First-principles data

MgNi2O4 (space group I41/a) by r²SCAN+U (remark: without LO-TO splitting) => highest zone-center phonon 672 cm-1
K (space group Im-3m) by r2SCAN => rms displacement along one axis at 0 K (K) 0.101 Å
monoclinic Au3P11 (gold phosphide) (space group Cm, monoclinic) by r2SCAN (remark: signs depend on the cell's orientation) => ions' part of the Pockels coefficient (r33) 0.60 pm/V, ions' part of the Pockels coefficient (r42) -0.01 pm/V, ions' part of the Pockels coefficient (r11) -0.01 pm/V, ions' part of the Pockels coefficient (r23) 0.62 pm/V, ions' part of the Pockels coefficient (r13) 0.61 pm/V, ions' part of the Pockels coefficient (r62) -0.17 pm/V
monoclinic MnH2P2O7 (space group C2/c, monoclinic) by HSE06 => electronic permittivity 2.56, refractive index 1.60, birefringence 0.076, reflectance below the gap 0.053, electronic polarisability 10.6 Å³ per formula unit
rhombohedral SnGe7Te8 (space group R3m, rhombohedral), Sn 3d core electrons, reference: white tin, in space group 141 by r2SCAN => binding energy from the valence band top 485.62 eV, binding energy shift 0.72 eV, initial state part of the shift 0.30 eV, screening part of the shift 0.43 eV
hexagonal intermetallic WAl5 (space group P6_322, hexagonal) by r2SCAN => plasma energy (a) 4.2 eV, plasma energy (c) 3.7 eV
CaBiO3 (space group P21/c) by r²SCAN + SOC (remark: The undoped crystal's own electrons and holes change the coefficient by 10 μV/K or more up to 10¹⁹ per cm³ at 900 K, and the second set's often at heavier doping and lower temperature too. Those values hang on the gap, and on giving electrons and holes the same relaxation time. r2SCAN usually makes a gap too narrow. HSE06 gives these bands a gap of 1.44 eV) => undoped carriers of each sign (600 K) 1.9e+16 per cm³, undoped carriers of each sign (900 K) 7.4e+17 per cm³
SrCuTeF (space group P4/nmm), electrons by r²SCAN + SOC => Seebeck coefficient at 600 K (doping 1e+18 per cm³) -478 μV/K, Seebeck coefficient at 600 K (doping 1e+19 per cm³) -283 μV/K, Seebeck coefficient at 600 K (doping 1e+20 per cm³) -117 μV/K
CdGeAsP (space group I212121), at 600 K by r2SCAN => lattice thermal conductivity (a) 3.7 W/(m K), lattice thermal conductivity (b) 3.8 W/(m K), lattice thermal conductivity (c) 3.5 W/(m K)
tetragonal Sr2GeO4 (space group I4/mmm, tetragonal), 300 K by r2SCAN => lattice thermal conductivity 9.6 W/(m K), isotopically pure lattice thermal conductivity 9.7 W/(m K), lattice thermal conductivity in 100 nm grains 6.1 W/(m K), lattice thermal diffusivity 3.7 mm²/s, isochoric heat capacity 2.59 MJ/(m³ K), heat capacity weighted anharmonic linewidth percent of frequency 2.2
monoclinic KLaSiSe4 (space group P2_1, monoclinic) by r²SCAN+rVV10 => rms displacement at 298 K (Si, a) 0.107 Å, rms displacement at 298 K (Si, b) 0.111 Å, rms displacement at 298 K (Si, c) 0.117 Å, rms displacement at 298 K (Se, a) 0.125 Å, rms displacement at 298 K (Se, b) 0.138 Å, rms displacement at 298 K (Se, c) 0.123 Å
trigonal LaCr(PO4)2 (space group P-3, trigonal) by r²SCAN+U and HSE06 => electronic permittivity 3.31, ionic permittivity 15.6, refractive index 1.82, birefringence 0.014, reflectance below the gap 0.085, electronic polarisability 14.9 Å³ per formula unit
orthorhombic NiB4O7 (space group Cmcm, orthorhombic) by r²SCAN+U (remark: without LO-TO splitting) => highest zone-center phonon 1182 cm-1
monoclinic BaSi7N10 (space group Pc, monoclinic) by r2SCAN => static dielectric constant 11.8
CaMgSi (space group Pnma), at 300 K by r2SCAN => median free path (heat carriers) 24 nm, median speed (heat carriers) 3.6 km/s, median lifetime (heat carriers) 6.2 ps
triclinic SeS2 (space group P1, triclinic) by r²SCAN and r²SCAN+rVV10 (remark: signs depend on the cell's orientation) => Pockels coefficient (r33) 0.60 pm/V, Pockels coefficient (r31) -0.58 pm/V, Pockels coefficient (r42) -0.48 pm/V, Pockels coefficient (r13) 0.11 pm/V, Pockels coefficient (r23) -0.05 pm/V, Pockels coefficient (r51) -0.05 pm/V
YCo3O6 (space group C2/m), at 600 K by r²SCAN+U => median speed (heat carriers along the best direction) 3.3 km/s, median lifetime (heat carriers along the best direction) 3.6 ps
orthorhombic CuHg2AlTe4 (copper mercury aluminum telluride) (space group Pmn2_1, orthorhombic) by r²SCAN+rVV10 => non-polar reference's energy above the crystal 213 meV/atom
orthorhombic YAlC (yttrium aluminum carbide) (space group Cmcm, orthorhombic) by r2SCAN => resistivity at 300 K (a) 32 μΩ cm, resistivity at 300 K (b) 29 μΩ cm, resistivity at 300 K (c) 14 μΩ cm
BaAs2O6 (space group P-31m), at 600 K by r2SCAN => lattice thermal conductivity within one 100 nm grain (a) 5.8 W/(m K), lattice thermal conductivity within one 100 nm grain (b) 5.8 W/(m K), lattice thermal conductivity within one 100 nm grain (c) 2.0 W/(m K)
triclinic CuMn2CrO6 (copper manganese chromium oxide) (space group P1, triclinic), 600 K by r²SCAN+U => cubic forces at classical thermal displacements percent of harmonic 20, four phonon percent of heat carrying phonons scattering 8, tunnelling percent of conductivity 9
rhombohedral C9H6N12S4Zn4 (space group R3m, rhombohedral) by r²SCAN+rVV10 and r²SCAN => strongest Raman line 76 cm-1, strongest Raman line percent of area 12, strongest Raman line efficiency 100 ×10⁻⁹ per cm per sr, total Raman efficiency 880 ×10⁻⁹ per cm per sr, mean electronic permittivity 3.19
monoclinic Sc4SeS5 (space group C2/m, monoclinic), free carriers (electrons) by r²SCAN + SOC (remark: The undoped crystal's own electrons and holes change the coefficient by 10 μV/K or more up to 10¹⁹ per cm³ at 600 K and up to 10¹⁹ at 900 K, and the second set's often at heavier doping and lower temperature too. Those values hang on the gap, and on giving electrons and holes the same relaxation time. r2SCAN usually makes a gap too narrow. HSE06 gives these bands a gap of 0.95 eV) => Seebeck coefficient at 300 K (doping 1e+18 per cm³) -488 μV/K, Seebeck coefficient at 300 K (doping 1e+19 per cm³) -290 μV/K, Seebeck coefficient at 300 K (doping 1e+20 per cm³) -99 μV/K, Seebeck coefficient at 300 K (doping 1e+21 per cm³) -12 μV/K
hexagonal Y2O2Se (space group P6_3/mmc, hexagonal) by r2SCAN (remark: without LO-TO splitting) => highest zone-center phonon 568 cm-1
PrAgSn (space group P63mc) by r²SCAN + SOC (remark: The undoped crystal's own electrons and holes change the coefficient by 10 μV/K or more up to 10²⁰ per cm³ at 300 K, up to 10²⁰ at 600 K and up to 10²⁰ at 900 K, and the second set's often at heavier doping and lower temperature too. Those values, of which some even have their sign reversed, hang on the overlap, and on giving electrons and holes the same relaxation time. r2SCAN can close a real gap. In the DFT code and without spin-orbit coupling, HSE06 gives these bands no gap) => undoped Seebeck coefficient (a, 300 K) -17 μV/K, undoped Seebeck coefficient (a, 600 K) -24 μV/K, undoped Seebeck coefficient (a, 900 K) -25 μV/K, undoped Seebeck coefficient (c, 300 K) -40 μV/K, undoped Seebeck coefficient (c, 600 K) -62 μV/K, undoped Seebeck coefficient (c, 900 K) -62 μV/K
cubic LaRhTe (lanthanum rhodium telluride) (space group F-43m, cubic) by r²SCAN+rVV10 => mean phonon frequency (La) 123 cm-1, mean phonon frequency (Rh) 80 cm-1, mean phonon frequency (Te) 115 cm-1
monoclinic Ag6Te2Se (space group C2/m, monoclinic), free carriers (electrons) by r²SCAN + SOC (remark: The undoped crystal's own electrons and holes change the coefficient by 10 μV/K or more up to 10¹⁸ per cm³ at 300 K, up to 10¹⁹ at 600 K and up to 10¹⁹ at 900 K, and the second set's often at heavier doping and lower temperature too. Those values hang on the gap, and on giving electrons and holes the same relaxation time. r2SCAN usually makes a gap too narrow. HSE06 gives these bands a gap of 0.07 eV) => Seebeck coefficient at 600 K (doping 1e+18 per cm³) -62 μV/K, Seebeck coefficient at 600 K (doping 1e+19 per cm³) -107 μV/K, Seebeck coefficient at 600 K (doping 1e+20 per cm³) -81 μV/K
orthorhombic V2O3F (space group Cmcm, orthorhombic), 600 K by r²SCAN+U => frequency below which heat is carried in 100 nm grains (50%) 127 cm-1, frequency below which heat is carried in 100 nm grains (90%) 342 cm-1
hexagonal CaAl2P2 (calcium aluminum phosphide) (space group P6_3/mmc, hexagonal), 600 K by r2SCAN => lattice thermal conductivity 7.5 W/(m K), isotopically pure lattice thermal conductivity 7.6 W/(m K), lattice thermal conductivity in 100 nm grains 5.8 W/(m K), lattice thermal diffusivity 4.0 mm²/s, isochoric heat capacity 1.87 MJ/(m³ K), heat capacity weighted anharmonic linewidth percent of frequency 1.6
rock-salt HgTe (space group Fm-3m, cubic) by r²SCAN+rVV10 => formation energy -0.07 eV/atom [measured: HgTe (F-43m): formation enthalpy = -7.6 kcal/mol, or -0.165 eV/atom (298 K)]
monoclinic SiSe2 (space group P2_1/c, monoclinic), free carriers (electrons) by HSE06 + SOC => highest power factor over relaxation time (300 K) 8.2 ×10¹⁰ W/(m K² s), highest power factor over relaxation time (600 K) 18 ×10¹⁰ W/(m K² s), highest power factor over relaxation time (900 K) 27 ×10¹⁰ W/(m K² s)
franklinite (ZnFe2O4) by r²SCAN+U => highest phonon frequency 663 cm-1, mean phonon frequency 350 cm-1, Debye temperature of the mean phonon frequency 672 K, widest phonon gap 0 cm-1, zero point energy 65.1 meV/atom, isochoric specific heat at 298 K 0.562 J/(g K) [measured: Debye temperature = 518.8 K (single crystal, from elastic constants, from ultrasonic elastic constants of Watanabe et al.)]